At the r2SCAN meta-GGA level, LiCaGa intermetallic [P-6m2] (-0.8% biaxial strain in the (0001) plane) shows a cell length a of 4.771 angstrom, a c-axis lattice parameter of 10.49 angstrom, a ρ of 2.811 g/cm3, a mean NN distance of 2.913 angstrom, a minimum distance from Li to its nearest neighbors of 2.755 angstrom and a largest Li–ligand distance in the first coordination shell of 2.771 angstrom. According to MACE-MPA-0 (machine-learned potential), magnesium mercury selenide (MgHgSe2) [R3m] (-1.6% biaxial strain in the (0001) plane) has an average volume per atom of 28 A^3/atom. At the RPBE level, a sheet of tungsten molybdenum telluride (WMoTe4) (+1.6% biaxial strain in its plane) (remark: doubtful: the k-points may have missed a band edge, or a crossing of bands) shows an ionisation energy of 4.8 eV. According to DFT-LDA, magnesium zinc oxide (MgZnO2) [P3m1] has a lowest Γ-point phonon frequency excluding acoustic modes (imaginary reported as negative) of 130.7 cm⁻¹, an average high-frequency dielectric constant of 3.759 and a directionally averaged long-wavelength refractive index of 1.939. According to PET-OMat-S (machine-learned potential), RuNiCu2Al4 intermetallic [Pmmm] has an average volume per atom of 13 A^3/atom. According to LAK, spinel Mg2VO4 (spins ferromagnetic) (remark: doubtful: it includes the strain energy of another functional's geometry) has a formation energy of -2.9 eV/atom. At the GGA-PBE level, Li2BC2 [I4/mmm] shows a DOS within ~0.2 eV of EF of 0.292 states/eV per atom. At the GGA-PBEsol level, MgPb2S2Se [Imm2] (-3% biaxial strain in the (001) plane) shows an average volume per atom of 23 A^3/atom. According to DFT-LDA, bismuth monotelluride [P-3m1] (+2.4% biaxial strain in the (0001) plane, other dimensions held) has an E_strained − E_unstrained of 11.90 meV/atom and a direction-averaged in-plane stress σip (positive for tension) of 2.268 GPa. At the GGA-PBE level, Cd2SeTe [P3m1] (+3% biaxial strain in the (0001) plane) shows an E_strained − E_unstrained of 11.93 meV/atom and a direction-averaged in-plane stress σip (positive for tension) of 1.954 GPa. According to GGA-PBEsol, Nb4AsP3 [C2] (+2% biaxial strain in the (010) plane, other dimensions held) has an E_strained − E_unstrained of 18.20 meV/atom and a direction-averaged in-plane stress σip (positive for tension) of 9.074 GPa. According to SevenNet-l3i5 (machine-learned potential), Zn3SeTe2 [P6_3mc] (remark: without LO-TO splitting) has a highest Γ-point phonon frequency of 195 cm⁻¹. According to r²SCAN+rVV10, manganese dioxide [P4_2nm] (at 12 GPa) has a magnetic moment per atom of 0.0 μB/atom. According to DFT-LDA, WO2Cl [P4/mmm] (+0.8% biaxial strain in the (001) plane) (remark: doubtful) has a cell length a of 3.776 angstrom. At the rigid-ion Morse (force field) level, barium strontium zirconium oxide (BaSrZr2O6) [Amm2] (+3% biaxial strain in the (100) plane) (remark: doubtful) shows an average volume per atom of 15 A^3/atom. According to GGA-PBE, aluminum arsenide (-3% biaxial strain in the (001) plane) has a lowest Γ-point phonon frequency excluding acoustic modes (imaginary reported as negative) of 356.5 cm⁻¹. According to PET-OMat-S (machine-learned potential), titanium iridium silicide (Ti3IrSi4) [Pm] (+0.8% biaxial strain in the (001) plane) has an average volume per atom of 15 A^3/atom. At the GGA-PBEsol level, YInN2 [P4/nmm] (-0.75% biaxial strain in the (001) plane) shows an average volume per atom of 13 A^3/atom. According to GGA-PBE, double perovskite strontium magnesium tungstate [I4/m] (+1% biaxial strain in the (001) plane) has a lowest Γ-point phonon frequency excluding acoustic modes (imaginary reported as negative) of -53.29 cm⁻¹. At the GGA-PBE level, indium aluminum nitride (In2AlN3) [P3m1] shows a ρ of 5.825 g/cm3, a mean NN distance of 2.034 angstrom, a cell length a of 3.411 angstrom, a c-axis lattice parameter of 16.90 angstrom and a mean bond length between the N site and its 4 nearest neighbours of 2.100 angstrom. At the r2SCAN meta-GGA level, a sheet of ReSTe shows a DOS within ~0.2 eV of EF of 0.734 states/eV per atom. At the GGA-PBEsol level, cubic perovskite CsHgF3 [Pm-3m] (+1.2% biaxial strain in the (001) plane) (remark: without LO-TO splitting) shows a highest Γ-point phonon frequency of 378 cm⁻¹. At the GGA-PBEsol level, half-Heusler yttrium platinum bismuthide shows an average volume per atom of 24 A^3/atom. At the r2SCAN meta-GGA level, a sheet of Pd2SeTe (remark: doubtful) shows an electron work function of 5.1 eV. At the PET-MAD-S 1.6 (machine-learned potential) level, Na6ZnTl2 intermetallic [C2/m] (remark: doubtful) shows a K0 of 19 GPa. At the GGA-PBE level, GeSiO4 [P2] shows an electron band mass of 0.52 m_e. At the GGA-PBE level, nickel chromium carbide (NiCr3C4) [Pmmm] shows a ρ of 6.372 g/cm3, a mean NN distance of 2.034 angstrom, a cell length a of 2.912 angstrom, a unit-cell parameter b of 4.104 angstrom, a c-axis lattice parameter of 5.728 angstrom and a mean bond length between the Ni site and its 6 nearest neighbours of 2.047 angstrom. According to PET-OMat-S (machine-learned potential), Co3Ag3Sb2 [P4mm] has a formation energy of 0.2 eV/atom. At the PBE+D3(BJ) level, beta-gallium(II) sulfide shows a Voigt–Reuss–Hill shear modulus of 21.53 GPa, a polycrystalline Young's modulus (Hill) of 53.73 GPa, an energy relative to the R-3m phase of -4.52 meV/atom and a VRH Poisson's ratio of 0.248. At the PW91 level, gallium(III) phosphide (-1% biaxial strain in the (110) plane) shows an average volume per atom of 21 A^3/atom. Experiment gives unstrained GaP (F-43m) a volume of 20.24 Å³/atom (diffraction). At the GGA-PBEsol level, mercury magnesium zinc selenide (Hg2MgZn3Se6) [Cm] shows a formation energy of -0.6 eV/atom. According to PW91, indium gallium aluminum sulfide (In2GaAlS6) [P-6m2] has a directional harmonic mean hole mass ⟨1/mh*⟩⁻¹ of 0.824 m_e.